Calculated properties

GGA-PBEsol run on zinc-blende silicon carbide, (110) in-plane biaxial strain of +2.25%, no out-of-plane cell relaxation finished: calculated lowest direct band-gap energy E_dir = 4.159 eV; vs experiment: unstrained SiC (3C, F-43m): smallest direct gap 5.8 eV (X5v-X1c critical point transition, assigned with band calculation, reflectivity)
GGA-PBEsol run on MgZr2O5 (Cmcm) finished: volume = 13.4 Å^3/atom
GGA-PBE run on ScSnSbSe4, 2D slab finished: calculated energy band gap = 0.87 eV
GW (G0W0@PBE) run on Zn2TeSe (P-4m2) finished: calculated energy band gap = 1.61 eV; vs experiment: ZnSe0.5Te0.5 (alloy, F-43m): band gap 2.12 eV
r²SCAN run on MgMn (Pm-3m) finished: average DOS within approximately ±0.4 eV of the Fermi level = 0.393 states/eV per atom, largest on-site spin moment = 4.085 μB
LAK run on Sb2SeTe2, 2D slab, biaxial strain ε∥ = +1.5% (remark: doubtful) finished: electron affinity (EA) = 4.09 eV
GGA-PBE run on Hf2V2GeSi (P4mm) finished: length of lattice vector a = 3.681 Å, cell parameter along the c axis = 7.225 Å, ρ = 9.489 g/cc, average nearest-neighbor distance ⟨dNN⟩ = 2.615 Å
GGA-PBEsol run on trigonal AuCu5I6 (P3m1), ε_biax = -2% in the (11-20) plane finished: (11-20) out-of-plane strain = 2.415 %
GGA-PBE run on trigonal Sr3Zr2NbO9 (P-3m1), uniaxially strained by +2.25% along [11-20] finished: average DOS within approximately ±0.4 eV of the Fermi level = 0.203 states/eV per atom, E(ε) − E(0) = 3.584 meV/atom, σ_uniaxial (tensile > 0) = 4.068 GPa
GGA-PBEsol run on rhombohedral KBiO2 (R-3m) (remark: without LO-TO splitting) finished: top zone-centre optical mode = 395 cm^-1
GFN1-xTB (tight binding) run on trigonal WMoS3Se (P3m1), ε_biax = +0.8% in the (0001) plane finished: E(ε) − E(0) = 1.399 meV/atom, half-trace of the in-plane stress tensor (compression negative) = 1.555 GPa
DFT-LDA run on orthorhombic silicon disulfide (remark: doubtful: it includes the strain energy of another functional's geometry) finished: E_form = -0.73 eV per atom; vs experiment: formation enthalpy -250 kJ/mol (298 K, thermochemical tables)